Simulation summary

Q: What does Tersoff (force field) give for GeSi7 (R3m, #160) (+2% (0001) biaxial strain)?
A: The volume is 20.9 Å³ per atom.

Task: estimate the PET-OMAD-S (machine-learned potential) result for Ga5AlN5P (P3m1, #156) (+4.5% (0001) biaxial strain).
Answer: volume 13.3 Å³ per atom

Task: estimate the rigid-ion Morse (force field) result for zinc blende ZnO.
Answer: volume 11.7 Å³ per atom
As measured, ZnO (P63mc) has a volume of 11.80 Å³/atom (diffraction).

Q: What does PET-OMat-S (machine-learned potential) give for Mg4TeO7 (F-43m, #216)?
A: The volume is 13.6 Å³ per atom.

Task: estimate the PBE+D3(BJ) result for zinc-blende GaAs (F-43m).
Answer: volume 23.2 Å³ per atom
In the lab, it shows a volume of 22.59 Å³/atom (diffraction).

Task: estimate the MEAM (force field) result for MnFeCo (P3m1) (+0.8% uniaxial strain along [11-20]).
Answer: volume 11.7 Å³ per atom

Q: What does PET-OMAD-S (machine-learned potential) give for GaAlP2 (R3m, #160) (+3% [1-100] uniaxial strain)?
A: The volume is 20.6 Å³ per atom.

Q: What does SevenNet-0+D3(BJ) (machine-learned potential) give for TiSnS4 (P-3m1, #164) (-1.6% (0001) biaxial strain)?
A: The volume is 19.8 Å³ per atom.